First-principles data

LAK run on orthorhombic LaNi12B6 (space group Cmc21) finished: volume = 11 Å³ per atom [experiment: volume = 10.37 Å³/atom (diffraction)]
HSE run on delafossite CoPdO2 finished: volume = 10 Å³ per atom